ordered In0.25Ga0.75S (P3m1, #156), point defect As_{S} (site 2 of 4), 1 in 16; MACE-MPA-0+D3(BJ) (machine-learned potential); substitutional energy 1.93 eV
Ag2LiCl2Br(11-20) (P3m1, #156), 5.8 Å film; PET-OMat-S (machine-learned potential); surface energy γ 0.02 J m-2
ordered Ga0.5Al0.5As0.5Sb0.5(11-20) (P3m1, #156), 4.2 Å film; PBE; mean distance to the closest neighbouring atom 2.489 Å; slab thickness d between the centres of the outermost atoms 2.918 Å; shortest interatomic contact 2.439 Å
W2MoN3(010) (Cm, #8), 4.3 Å film; PET-MAD-S 1.6 (machine-learned potential); surface energy γ 2.32 J m-2
TaV4Mo (F-43m, #216), neutral antisite vanadium on the Ta sublattice, 24-atom cell; r2SCAN; D(E) averaged from about 0.4 eV below to about 0.4 eV above EF 0.590 states/eV per atom
Cu2As (P4/nmm), (100) surface, 7.5 Å film; r²SCAN+rVV10; D(E) averaged from about 0.2 eV below to about 0.2 eV above EF 0.502 states/eV per atom
Ba2H3NO6 (P-62m); PBE; ε(0) 9.9
PbCdTe2 (R-3m, #166), point defect Cl_{Te}, 1 in 14; PBE; substitutional energy -0.96 eV
ordered Cd0.5Zn0.5Se0.5Te0.5(11-20) (R3m, #160), 4.3 Å film; r2SCAN; surface energy γ 0.28 J m-2
RbBS3 (P21/c, #14); PBEsol; mean atomic volume 23.0 Å³/atom; vs experiment: volume 23.33 Å³/atom (diffraction)
ordered TiSe0.5S0.5 (P-6m2, #187); r2SCAN; formation energy from the elements -1.41 eV/atom
Na4InVO6 (Cm, #8); PBEsol (remark: doubtful); me* 0.99 m0
vanadium(III) oxychloride (Pmmn, #59); RPBE; D(E) averaged from about 0.2 eV below to about 0.2 eV above EF 0.768 states/eV per atom; spin polarization P close to the Fermi level 100 %; maximum site-projected spin moment 1.510 μ_B; vs experiment: ordered moment 1.3 μB (for V, roughly, at 2 K, by neutron diffraction, on a powder)
ordered ZnS0.5Se0.5(11-20) (R3m, #160), 5.9 Å film; LDA; EA 3.64 eV
ordered Sb2Se0.5Te2.5, freestanding sheet; PBEsol+D3(BJ); EA 4.37 eV
AlB2-type yttrium diboride(11-20) (P6/mmm, #191), 6.5 Å film; PBE; D(E) averaged from about 0.2 eV below to about 0.2 eV above EF 0.612 states/eV per atom